{"compound": "CaCuOS", "space_group": "Pmmm, orthorhombic", "method": "DFT (PBE)", "mean atomic volume [Å3/atom]": 16.8}
{"compound": "TiO2", "space_group": "P42/nmc, tetragonal", "system": "2 GPa", "method": "rigid-ion Morse (force field)", "remark": "doubtful: it relaxed to a cell whose proportions differ from the given one's by over 8%", "mean atomic volume [Å3/atom]": 11.3, "experimental value": "TiO2 (P42/mnm) at ambient pressure: volume = 10.41 Å³/atom (diffraction)"}
{"compound": "IrCo7Si4", "space_group": "Pmm2, orthorhombic", "method": "PET-OMat-S (machine-learned potential)", "mean atomic volume [Å3/atom]": 11.3}
{"compound": "CuPt-ordered InGaSb2", "method": "DFT (PBE)", "mean atomic volume [Å3/atom]": 33.3}
{"compound": "CuMnO2", "space_group": "P-1, triclinic", "method": "CHGNet 0.3.0 (machine-learned potential)", "mean atomic volume [Å3/atom]": 12.1, "experimental value": "CuMnO2 (C2/m): volume = 11.38 Å³/atom (diffraction)"}
{"compound": "TiSnS3Se", "space_group": "P3m1, trigonal", "method": "MACE-MPA-0+D3(BJ) (machine-learned potential)", "mean atomic volume [Å3/atom]": 21.6}
{"compound": "TiSiC2", "space_group": "P3m1", "system": "+3% biaxial strain in the (0001) plane", "method": "r2SCAN meta-GGA", "mean atomic volume [Å3/atom]": 12.2}
{"compound": "Sn5Si3", "space_group": "P3m1, trigonal", "system": "(0001) biaxial strain, ε = -0.75%", "method": "GFN1-xTB (tight binding)", "mean atomic volume [Å3/atom]": 28.9}
{"compound": "HfSi5N8", "space_group": "I-4", "system": "+0.8% uniaxial strain along [001]", "method": "PET-MAD-S 1.6 (machine-learned potential)", "mean atomic volume [Å3/atom]": 10.5}
{"compound": "NbMoN2", "space_group": "Pmm2, orthorhombic", "system": "(001) biaxial strain, ε = -3.6%", "method": "optB88-vdW", "mean atomic volume [Å3/atom]": 10.2}
{"compound": "MgMn3Se4", "space_group": "P-4m2, tetragonal", "method": "DFT-LDA", "mean atomic volume [Å3/atom]": 23.3}
{"compound": "W2S3Se", "space_group": "Pm", "method": "GFN1-xTB (tight binding)", "mean atomic volume [Å3/atom]": 17.3}